{"formula": "TiV3In2C2", "sg": "P3m1", "xc": "MS0", "average volume per atom [Å³ per atom]": 13.5}
{"formula": "stannite copper zinc germanium selenide", "sg": "#121", "observed": "volume 21.73 Å³/atom (diffraction)", "xc": "PET-MAD-S 1.6 (machine-learned potential)", "average volume per atom [Å³ per atom]": 21.8}